First-principles data

| Crystal | Symmetry | System | Theory | Result | measured |
|---|---|---|---|---|---|
| SrCaBr₂ | #166 | - | PBEsol | energy of formation -1.49 eV/atom | - |
| YPt₂Li | #139 | in the unit cell of YPt₂Cu | r2SCAN+SOC | density of states within about 0.2 eV of the Fermi level 0.475 states/eV per atom; mean Fermi velocity 5.054 10⁵ m/s | - |
| PtAu2 | C2/m | - | HSEsol | calculated band gap 0.00 eV | - |
| CaZrO₃ | #63 | - | r2SCAN | mean electron mass 0.81 m_e | - |
| HgZn₄SeTe₄ | #8 | - | PBEsol | energy of formation -0.38 eV/atom | - |
| InGa₅As₃Sb₃ | #156 | (0001) plane strained biaxially by +0.8% | HSE06 | calculated band gap 0.20 eV | - |
| BaY₂O₄ | #63 | in the unit cell of BaLa₂O₄ | r2SCAN | mean distance to the nearest neighbour 2.400 Å; mean distance from the Y site to its 6 nearest neighbours 2.416 Å | - |
| FeRhNi₄ | #38 | - | MACE-MPA-0 (machine-learned potential) | energy of formation -0.03 eV/atom | - |
| K₂PbTiTe₄ | #10 | - | PBEsol | shear modulus (Hill average) 17.26 GPa; Young's modulus (Hill average) 43.32 GPa; Poisson's ratio (Hill average) 0.255; longitudinal speed of sound in a polycrystal 3.142 km/s; transverse speed of sound in a polycrystal 1.802 km/s; elastic Debye temperature 185.9 K | - |
| AgSn | #51 | - | PBEsol+D3(BJ) | density of states within about 0.2 eV of the Fermi level 0.317 states/eV per atom; mean Fermi velocity 10.82 10⁵ m/s | - |
| chalcopyrite AgAlS₂ | - | - | r2SCAN | bulk modulus 71 GPa | - |
| Mg₂Si | #225 | uniaxially strained by -1.2% along [001] | r2SCAN+rVV10 | calculated smallest direct gap 2.443 eV | unstrained Mg2Si (Fm-3m): smallest direct gap 2.17 eV (roughly, at 77 K, by reflectivity) |
| Ta₁₀MoW | #2 | - | PBEsol | volume 17.2 Å³/atom | - |
| MgZn₃S₄ | #215 | - | PBEsol | energy of formation -0.96 eV/atom | - |
| NaCaCdSb | F-43m | - | PBEsol | lowest optical phonon at the zone centre (negative if imaginary) 66.95 cm⁻¹; mean lattice thermal conductivity at 300 K 0.904 W/(m K); mean lattice thermal conductivity at 300 K with a single isotope of each element 0.908 W/(m K) | - |
| RbK₃N₄F₂ | #8 | - | LDA | volume 17.3 Å³/atom | - |